Simulation summary

HgPSe₂ (space group R3̄m); PET-OMat-S (machine-learned potential); energy of formation 0.08 eV/atom
Y2GaN3 (space group I4/mmm); PET-OMat-S (machine-learned potential); energy of formation -1.08 eV/atom
Ga₂N₆ScY₃ (space group Pmmm); PET-MAD-S 1.6 (machine-learned potential); energy of formation -1.25 eV/atom
Sc2InAl3N6 (space group Cm); GGA-PBEsol; energy of formation -1.24 eV/atom
Sb₇Sn (space group R3̄); r²SCAN; energy of formation 0.14 eV/atom
Mg3ZnO4 (space group Pm-3m); GGA-PBE; energy of formation -2.37 eV/atom
Pb3Si7 (space group I-4m2); PET-OMat-S (machine-learned potential); energy of formation 0.18 eV/atom
AgAsBr₄ (space group C2/m); PBE+D3(BJ); energy of formation -0.56 eV/atom
MoSi₈Ti₄Zr₃ (space group Pmm2); MACE-MPA-0 (machine-learned potential); energy of formation -0.50 eV/atom
SnReS2Se2 (space group P3m1); GGA-PBEsol (remark: doubtful: it includes the strain energy of another functional's geometry); energy of formation -0.07 eV/atom
Ge₂Sc₂Te₅ (space group P3̄m1); DFT-LDA; energy of formation -0.69 eV/atom
Cu2NiSn (space group Pmmn); GGA-PBEsol; energy of formation -0.09 eV/atom; vs experiment: Cu2NiSn (alloy, Fm-3m): formation enthalpy = -56.39 kJ/mol, or -0.1461 eV/atom (298 K, tin solution drop calorimetry)
Al₂SeTe (space group R3m); PBE+D4; energy of formation -0.44 eV/atom
MoSb₂W (space group P6̄m2); GGA-PBEsol (remark: doubtful: it includes the strain energy of another functional's geometry); energy of formation 0.43 eV/atom
Ge₂HfO₆Ti (space group Pmm2); SevenNet-0 (machine-learned potential); energy of formation -2.30 eV/atom
MoSe₂Te₂W (space group P6̄m2); PBE+D3(BJ); energy of formation -0.35 eV/atom
FeCoSi4 (space group Cmce); GGA-PBE; energy of formation -0.40 eV/atom
AsGaInSb (space group P3m1); PET-MAD-S 1.6 (machine-learned potential); energy of formation -0.30 eV/atom
SnGe7 (space group P3m1); DFT-LDA; energy of formation 0.04 eV/atom
Co₂FeNi₄ (space group R3̄m); PET-OMat-S (machine-learned potential); energy of formation 0.00 eV/atom
Cl₆LiPb₂Rb (space group P4/mmm); MACE-MPA-0 (machine-learned potential); energy of formation -1.38 eV/atom
GeRu₂Si₇W₂ (space group Pm); r²SCAN (remark: doubtful: it includes the strain energy of another functional's geometry); energy of formation -0.23 eV/atom
SnGe2S3 (space group Cm); GGA-PBE; energy of formation -0.28 eV/atom
AgCu2Sn (space group R-3m); PET-MAD-S 1.6 (machine-learned potential); energy of formation 0.15 eV/atom
AlAs₂Ga₂N (space group P3m1); DFT-LDA; energy of formation -0.35 eV/atom
MoTe₂ (molybdenum ditelluride) (space group P2₁/m); rev-vdW-DF2; energy of formation -0.24 eV/atom; vs experiment: formation enthalpy = -84 kJ/mol (powder, 298.15 K, quoted from O'Hare and Hope)
C₂SbTa (space group P6₃mc); r2SCAN+rVV10 (remark: doubtful: it includes the strain energy of another functional's geometry); energy of formation 0.59 eV/atom
HfRhSi (space group P6̄2m); LAK; energy of formation -1.04 eV/atom
Fe3Pt4Ni5 (space group Amm2); PET-OMat-S (machine-learned potential); energy of formation -0.18 eV/atom
In7P4As2Sb (space group Cm); r²SCAN (remark: doubtful: it includes the strain energy of another functional's geometry); energy of formation -0.35 eV/atom
AuPd₅Sn₂ (space group Amm2); GGA-PBEsol; energy of formation -0.45 eV/atom
CHf₂Si (space group Pmmn); r²SCAN; energy of formation -0.73 eV/atom